Calculated properties

With RPBE, we obtain for VN (space group Fm-3m) (on the lattice of NbN) a theoretical band gap of 0.00 eV. In experiments on unstrained VN (NaCl type, Fm-3m), the band gap is 0 eV (a metal, no gap). With DFT-PBE, we obtain for AlBN2 (space group #156) (biaxially strained by -3.6% in the (0001) plane) a lattice constant a of 2.768 Å, a lattice constant c of 4.744 Å, a density of 3.472 g/cm³, a mean distance to the nearest neighbour of 1.628 Å, a shortest distance from N to its first shell of neighbours of 1.523 Å and a longest distance from N to its first shell of neighbours of 1.898 Å. Calculations on HfZrGe2O8 (space group #82) (-1.5% [110] uniaxial strain, lateral dimensions fixed) with DFT-PBE yield a mean distance to the nearest neighbour of 1.843 Å, a shortest distance from Hf to its first shell of neighbours of 2.112 Å and a longest distance from Hf to its first shell of neighbours of 2.269 Å. With DFT-r2SCAN, we obtain for a 2D sheet of ordered ZrS1.5Se0.5 (isotropic in-plane strain of +1.6%) an ionization energy of 7.01 eV. Calculations on Li4AgInSi2 (space group #166) with DFT-PBEsol yield an energy of formation of -0.16 eV/atom. With WC, we obtain for beta-NiAl (+1.6% equibiaxial strain in (110), other strain components zero) a theoretical band gap of 0.00 eV. Measurements on unstrained NiAl (CsCl structure, Pm-3m) find a band gap of 0 eV (metallic, no gap). Calculations on ordered Ga0.5Al0.5P (space group #115) (biaxially strained by +1% in the (001) plane) with GFN1-xTB (tight binding) yield a lowest optical phonon at the zone centre (negative if imaginary) of 83.82 cm⁻¹. With r²SCAN+SOC, we obtain for Cu3VO4 (space group #121) a volume of 11.5 Å³/atom. Calculations on GaTe (space group #160) with rev-vdW-DF2 yield a density of 5.342 g/cm³, a mean distance to the nearest neighbour of 2.572 Å, a lattice constant a of 4.108 Å, a lattice constant c of 25.18 Å and a shortest distance from Ga to another atom of 2.450 Å. When GaTe (monoclinic, C2/m) is measured, the density is 5.44 g/cm³. With DFT-PBE, we obtain for Ca3SiO (space group #74) (biaxially strained by +1% in the (001) plane) a lattice constant a of 6.740 Å, a lattice constant b of 9.537 Å, a lattice constant c of 6.674 Å, a density of 2.544 g/cm³, a mean distance to the nearest neighbour of 2.522 Å and a shortest distance from Ca to its first shell of neighbours of 2.382 Å. In the lab, Ca3SiO (Imma) shows a = 6.668, b = 9.43, c = 6.668 Å (single crystal, 295 K, single-crystal XRD, on the paper's own axes). Calculations on ScNbNi2 (space group #6) (uniaxial [100] strain of +1.2%) with PET-OMat-S (machine-learned potential) yield an energy relative to the unstrained cell of 0.487 meV/atom and a uniaxial stress, positive in tension of 0.504 GPa. With PBE0@PBE, we obtain for In2GaAlN4 (space group #82) (biaxially strained by +3% in the (001) plane) a theoretical smallest direct gap of 2.380 eV. Calculations on Ag2AlGaS4 (space group #82) with DFT-PBE (remark: without LO-TO splitting) yield a top optical phonon of 411 cm-1. Calculations on D03 Ni3Sb with DFT-PBE yield a density of states within about 0.2 eV of the Fermi level of 0.681 states/eV per atom, a mean Fermi velocity of 5.068 10⁵ m/s and an energy relative to the Pmmn structure of 41.03 meV/atom. With DFT-PBEsol, we obtain for tetragonal NbRu (at p = 10 GPa) a volume of 14.9 Å³/atom. Experimentally, NbRu (P4/mmm) at ambient pressure has a volume of 15.21 Å³/atom (diffraction). Calculations on AuGa3 (space group #223) (at p = 2.5 GPa) with DFT-r2SCAN yield a lattice constant a of 5.152 Å, a density of 9.862 g/cm³, a mean distance to the nearest neighbour of 2.652 Å, a shortest distance from Au to its first shell of neighbours of 2.880 Å, a longest distance from Au to its first shell of neighbours of 2.880 Å and a change in volume of -3.142 %. With r²SCAN+D3(BJ), we obtain for ordered GaTe0.25Se0.75 (space group #164) (P-3m1-ordered, unlike-pair fraction 17%) an energy of formation of -0.59 eV/atom. With DFT-PBEsol, we obtain for Ba2LaNbO6 (space group #12) (biaxially strained by -1% in the (100) plane) (remark: doubtful) a hole mass (harmonic mean over directions) of 1.786 m_e. Calculations on MgSnO2 (space group Imma) with DFT (LDA) yield a volume of 15.8 Å³/atom. Calculations on baddeleyite-type TiO2 (space group P21/c) with DFT-PBEsol yield a volume of 9.5 Å³/atom. As measured, it has a volume of 8.68 Å³/atom (diffraction). With DFT-r2SCAN, we obtain for Sr3HfSn2O9 (space group #123) a volume of 13.6 Å³/atom. Calculations on rock-salt TlBr (uniaxial [001] strain of -1.2%) with GW (G0W0@LDA) yield a theoretical band gap of 3.09 eV. Experiment gives unstrained TlBr (CsCl type, Pm-3m) a band gap of 2.68 eV (indirect). With MACE-MPA-0 (machine-learned potential), we obtain for CaAl2HfO6 (space group R32) a lowest optical phonon at the zone centre (negative if imaginary) of -208.5 cm⁻¹. Calculations on Sc2F3Cl3 (space group #187) (constrained to the Lu2F3Cl3 lattice) with r²SCAN+rVV10 yield a hole mass (harmonic mean over directions) of 2.568 m_e.